LuInB₂O₆ (R-3) by MACE-MPA-0 (machine-learned potential) → compression modulus 143 GPa
Mg₅PdSn (P4/mmm) by r2SCAN → calculated density 3.893 g cm⁻³, mean NN distance 2.816 Å, unit cell dimension a 4.539 Å, c 7.176 Å, average distance from the Sn site to its 12 nearest neighbors 3.146 Å
Ti₂TaLi (P4/mmm) by PET-OMat-S (machine-learned potential) → lowest q = 0 optical phonon frequency ν_opt (minus sign if imaginary) 159.5 cm-1
ordered Hg₀.₇₅Zn₀.₂₅Te (R3m) by vdW-DF3-opt2 → ΔEf -0.13 eV/atom
Rb₂VF₄ (I4/mmm), +1% biaxial strain in the (001) plane by EV93 → net spin moment 0.00 μ_B/atom
LaBr₂I (R-3m) by r2SCAN+D3(BJ) (remark: doubtful) → electron effective mass m* 8.82 m_e
La₃InS (Pm-3m) by PBEsol → DOS within ~0.2 eV of EF 0.633 states/eV per atom, G_Hill 28.38 GPa, Hill-averaged Young's modulus 72.97 GPa, C11 142.5 GPa, C12 13.82 GPa, C44 15.20 GPa
Cu₃Sc₂AlO₆ (C2/m) by PBEsol (remark: doubtful) → electron effective mass m* 0.98 m_e
Ti₈In (I4/mmm) by HSE06 → average volume per atom 17.6 A^3/atom
Ba2Ca2As2O (I4/mmm) by r2SCAN → ΔEf -1.97 eV/atom
CrB-type NbB (Cmcm), +0.8% biaxial strain in the (001) plane by r2SCAN → average volume per atom 11.6 A^3/atom [observed: unstrained NbB (Cmcm): volume = 11.39 Å³/atom (diffraction)]
ordered Cd₀.₆Zn₀.₄S₀.₆Se₀.₄ (R3m) by PET-OMat-S (machine-learned potential) → ΔEf -0.68 eV/atom
BiN₂F₅ (Immm), +2.4% shear strain between [010] and [100] by GW (G0W0@HSE06) → theoretical VBM–CBM gap 6.97 eV
CsRbSbF₅ (Amm2), -1.6% biaxial strain in the (100) plane by r2SCAN (remark: without LO-TO splitting) → top zone-centre optical mode 540 cm-1
BaSe₃ (Aea2) by r2SCAN → electron effective mass m* 0.63 m_e
alpha-TeO2 (P41212), -1.2% uniaxial strain along [100] by HSE12s+SOC → theoretical VBM–CBM gap 4.18 eV [observed: unstrained TeO2 (α, P41212): optical gap = 3.75 eV]